Calculated properties

BiMn2O5 (Pbam) by revPBE+D3 (remark: D3 may have made this false) -> formation enthalpy -1.6 eV atom⁻¹
CsCl-type YMg by r2SCANh -> bulk modulus B0 45 GPa; vs expt.: bulk modulus = 42 GPa (Voigt average from measured stiffnesses)
CsDyZnTe3 (Cmcm) by AM05 -> formation enthalpy -1.1 eV atom⁻¹
TlPbI3 (Cmcm) by B3LYP -> atomic volume 47 Å³/atom; vs expt.: volume = 40.81 Å³/atom (diffraction)
CaBi2 (Cmcm) by rev-vdW-DF2 -> formation enthalpy -0.6 eV atom⁻¹
NiCO3 (R-3c) by B3LYP -> formation enthalpy -1.5 eV atom⁻¹; vs expt.: formation enthalpy = -664 kJ/mol (298 K)
Sr(N3)2 (Fddd) by HSEsol -> electronic contribution to the dielectric constant 2.85
spinel-type K2Hg(CN)4 by RPBE -> lattice parameter along the a axis 13.333 Å; vs expt.: a = 12.79 Å (H1_1 (spinel type), diffraction)
BaMn2As2 (I4/mmm) by optB88-vdW -> formation enthalpy -0.7 eV atom⁻¹
spinel Tm2CdS4 by PBE0 (remark: 4f levels left out) -> computed E_gap 2.8 eV; vs expt.: band gap = 2.4 eV (spinel)
C15 NdPt2 by r2SCAN0 -> atomic volume 19 Å³/atom; vs expt.: volume = 18.98 Å³/atom (diffraction)
orthorhombic Ni2Si by revPBE, Reuss's bound, as under hydrostatic pressure -> bulk modulus B0 176 GPa; vs expt.: bulk modulus = 147 GPa (Pbnm, third-order Birch-Murnaghan fit to 75 GPa, X-ray diffraction)